GGA-PBEsol predicts that InBPAs (P3m1) (+1.6% biaxial strain in the (10-10) plane, other dimensions held) has a density of states N(E) averaged over approximately EF ± 0.2 eV of 0.091 states/eV per atom, a ΔE vs. the undeformed cell of 6.399 meV per atom and an average in-plane stress (σxx + σyy)/2 (tensile > 0) of 3.323 GPa.

TPSS gives C15 Al2Ca (Fd-3m) a density of states N(E) averaged over approximately EF ± 0.2 eV of 0.465 states/eV per atom.

GGA-PBE predicts that Hf2MoN3 (Immm) has a density of states N(E) averaged over approximately EF ± 0.2 eV of 0.369 states/eV per atom.

GGA-PBE predicts that TaAs (P63mc) has a density of states N(E) averaged over approximately EF ± 0.2 eV of 1.150 states/eV per atom and a mean magnitude of the group velocity on the Fermi surface of 3.975 10⁵ m/s.

DFT-LDA predicts that PtHfTe4 (P2/m) has a density of states N(E) averaged over approximately EF ± 0.2 eV of 0.404 states/eV per atom.

GGA-PBE predicts that VHgPb3P4 (P-43m) (at 2 GPa) (remark: doubtful) has a density of states N(E) averaged over approximately EF ± 0.2 eV of 0.464 states/eV per atom.

SCAN predicts that FeMnSb (P-62m) has a density of states N(E) averaged over approximately EF ± 0.2 eV of 0.675 states/eV per atom, a spin polarisation near the Fermi level of -17.36 % and a largest local magnetic moment (spin contribution) of 3.680 Bohr magnetons.

WC gives C15 V2Zr (Fd-3m) a density of states N(E) averaged over approximately EF ± 0.2 eV of 1.861 states/eV per atom.

PBE+D3 gives Hg3PAs (P-6m2) a density of states N(E) averaged over approximately EF ± 0.2 eV of 0.303 states/eV per atom.

GGA-PBEsol predicts that V2CSi (R-3m) has a density of states N(E) averaged over approximately EF ± 0.2 eV of 0.958 states/eV per atom and a mean magnitude of the group velocity on the Fermi surface of 2.881 10⁵ m/s.

SCAN gives TiCuAl2 (R3m) a density of states N(E) averaged over approximately EF ± 0.2 eV of 0.547 states/eV per atom.

GGA-PBEsol gives SnZrS4 (Cmmm) (on the lattice of VSnS4) a density of states N(E) averaged over approximately EF ± 0.2 eV of 0.110 states/eV per atom.

GGA-PBEsol gives Sn2Au3Co3 (Amm2) a density of states N(E) averaged over approximately EF ± 0.2 eV of 1.185 states/eV per atom, a spin polarisation near the Fermi level of -63.38 % and a largest local magnetic moment (spin contribution) of 1.547 Bohr magnetons.

GGA-PBE predicts that AgAuPd2 (Fm-3m) (on the lattice of Pd2AuIn) (remark: doubtful) has a density of states N(E) averaged over approximately EF ± 0.2 eV of 0.528 states/eV per atom and a mean magnitude of the group velocity on the Fermi surface of 3.468 10⁵ m/s.

GGA-PBE predicts that Au4V (I4/m) has a density of states N(E) averaged over approximately EF ± 0.2 eV of 0.893 states/eV per atom, a spin polarisation near the Fermi level of 65.78 % and a largest local magnetic moment (spin contribution) of 1.878 Bohr magnetons. Experiment gives Au4V (I4/m) an ordered moment of 1 μB (for V, pulsed-field magnetization).

GGA-PBE gives a sheet of ZrTiTe4 (+1.5% biaxial strain in its plane) a density of states N(E) averaged over approximately EF ± 0.2 eV of 0.375 states/eV per atom.